DFT results

spinel tricobalt tetrasulfide was studied in vdW-DF3-opt2, where its volume equals 14 Å³ per atom. When it is measured, the volume is 14.84 Å³/atom (diffraction).